First-principles data

Compound & Symmetry & Case & measured & Functional & Result \\
\hline
clausthalite (PbSe) & - & +3% [110] uniaxial strain, lateral dimensions fixed & - & rev-vdW-DF2 & lowest optical phonon frequency at Γ (imaginary shown as negative) -25.45 cm^-1 \\
Ga3AlIn2N6 & P31m & - & - & r2SCAN meta-GGA & lowest optical phonon frequency at Γ (imaginary shown as negative) 122.3 cm^-1; one-third of the trace of the high-frequency dielectric tensor 5.825; zero-frequency electronic refractive index (directional average) 2.413 \\
Al2Mo & I4/mmm & - & - & DFT (PBEsol) & lowest optical phonon frequency at Γ (imaginary shown as negative) 245.8 cm^-1 \\
4H-Ge & P63/mmc & ε_biax = +2.25% in the (0001) plane, all other strains zero & - & CHGNet 0.3.0 (machine-learned potential) & lowest optical phonon frequency at Γ (imaginary shown as negative) 21.75 cm^-1 \\
MgW & Cmmm & -3% biaxial strain in the (010) plane & - & PET-OMat-S (machine-learned potential) & lowest optical phonon frequency at Γ (imaginary shown as negative) 95.97 cm^-1 \\
SbInSe2Te & - & sheet, +0.5% biaxial strain in its plane & - & PET-OMAD-S (machine-learned potential) & lowest optical phonon frequency at Γ (imaginary shown as negative) 32.85 cm^-1 \\
TiSrO3 & P4mm & - & TiSrO3 (Pm-3m): electronic permittivity 5.8 (powder, infrared reflectivity fit); TiSrO3 (phase not stated): refractive index 2.38 (4.2 to 300 K) & DFT (PBEsol) & lowest optical phonon frequency at Γ (imaginary shown as negative) -35.27 cm^-1; one-third of the trace of the high-frequency dielectric tensor 6.268; zero-frequency electronic refractive index (directional average) 2.504 \\
LiNbO3 & P4mm & +2.25% shear strain between [001] and [110] & - & DFT (PBEsol) & lowest optical phonon frequency at Γ (imaginary shown as negative) 165.4 cm^-1 \\
NiPt2Co & R-3m & - & - & EAM (force field) & lowest optical phonon frequency at Γ (imaginary shown as negative) 53.57 cm^-1 \\
W3Ta2C2N3 & Pm & - & - & SevenNet-l3i5 (machine-learned potential) & lowest optical phonon frequency at Γ (imaginary shown as negative) 54.58 cm^-1 \\
SnMg2SiO6 & R3 & using the Mg2GeSiO6 cell parameters & - & DFT (PBE) & lowest optical phonon frequency at Γ (imaginary shown as negative) 202.8 cm^-1 \\
GeSi7 & P-43m & - & - & r2SCAN meta-GGA & lowest optical phonon frequency at Γ (imaginary shown as negative) 128.6 cm^-1 \\
In2YN3 & P-3m1 & - & - & DFT (PBEsol) & lowest optical phonon frequency at Γ (imaginary shown as negative) 101.2 cm^-1 \\
SnMg4Ge & P4/mmm & - & - & DFT (PBE) & lowest optical phonon frequency at Γ (imaginary shown as negative) 85.93 cm^-1 \\
TiHfO2 & P321 & - & - & CHGNet 0.3.0 (machine-learned potential) & lowest optical phonon frequency at Γ (imaginary shown as negative) -97.83 cm^-1 \\
cubic perovskite CdRbF3 & - & - & - & DFT (PBEsol) & lowest optical phonon frequency at Γ (imaginary shown as negative) 54.28 cm^-1; one-third of the trace of the high-frequency dielectric tensor 2.473; zero-frequency electronic refractive index (directional average) 1.573; linear birefringence (e-ray index minus o-ray index) 0.000 \\
ZrHf2O6 & C222 & - & - & MACE-MPA-0 (machine-learned potential) & lowest optical phonon frequency at Γ (imaginary shown as negative) -35.09 cm^-1 \\
CuIr & R-3m & - & - & PET-OMAD-S (machine-learned potential) & lowest optical phonon frequency at Γ (imaginary shown as negative) 131.8 cm^-1 \\
Al4As3Sb & R3m & - & - & DFT (PBE) & lowest optical phonon frequency at Γ (imaginary shown as negative) 48.17 cm^-1 \\
ZrN & P63/mmc & ε_biax = -1.5% in the (0001) plane & - & PET-OMat-S (machine-learned potential) & lowest optical phonon frequency at Γ (imaginary shown as negative) 170.8 cm^-1 \\
TiPbLa2O6 & I4/m & - & - & MACE-MPA-0 (machine-learned potential) & lowest optical phonon frequency at Γ (imaginary shown as negative) -205.6 cm^-1 \\
Pb2SeTe & P4/mmm & +1.5% [110] uniaxial strain & - & PET-OMAD-S (machine-learned potential) & lowest optical phonon frequency at Γ (imaginary shown as negative) -46.07 cm^-1 \\
rock-salt MgO & - & ε_biax = -1.5% in the (111) plane & unstrained MgO (Fm-3m): refractive index 1.737 (polycrystal, at 587.6 nm, hot-pressed, Irtran 5); unstrained MgO (NaCl type, Fm-3m): electronic permittivity 2.95 (infrared reflectivity oscillator fit) & r2SCAN meta-GGA & lowest optical phonon frequency at Γ (imaginary shown as negative) 421.7 cm^-1; one-third of the trace of the high-frequency dielectric tensor 2.976; zero-frequency electronic refractive index (directional average) 1.725; linear birefringence (e-ray index minus o-ray index) 0.009 \\
NbNiSi & F-43m & at 6 GPa & - & DFT (PBEsol) & lowest optical phonon frequency at Γ (imaginary shown as negative) 278.1 cm^-1 \\
In7P4As2Sb & Cm & - & - & SevenNet-l3i5 (machine-learned potential) & lowest optical phonon frequency at Γ (imaginary shown as negative) 40.88 cm^-1 \\
Ge3CO8 & C2 & - & - & MACE-MPA-0 (machine-learned potential) & lowest optical phonon frequency at Γ (imaginary shown as negative) 72.84 cm^-1 \\
K2HgZnAs2 & P-6m2 & - & - & PET-OMat-S (machine-learned potential) & lowest optical phonon frequency at Γ (imaginary shown as negative) 28.75 cm^-1 \\
AlGaN2 & P3m1 & using the InAlN2 cell parameters & - & DFT (PBEsol) & lowest optical phonon frequency at Γ (imaginary shown as negative) 180.7 cm^-1 \\
Ti3NbSi4 & Pmmm & - & - & PET-OMAD-S (machine-learned potential) & lowest optical phonon frequency at Γ (imaginary shown as negative) -31.88 cm^-1 \\
Hg3CdSTe3 & Pmm2 & +2.25% [100] uniaxial strain & - & Stillinger-Weber (force field) & lowest optical phonon frequency at Γ (imaginary shown as negative) 42.46 cm^-1 \\
GaAl3As4 & Amm2 & +1.2% biaxial strain in the (100) plane & - & DFT (PBEsol) & lowest optical phonon frequency at Γ (imaginary shown as negative) 63.69 cm^-1 \\
ZnCd2SeTe2 & Imm2 & - & - & PET-OMat-S (machine-learned potential) & lowest optical phonon frequency at Γ (imaginary shown as negative) 35.51 cm^-1 \\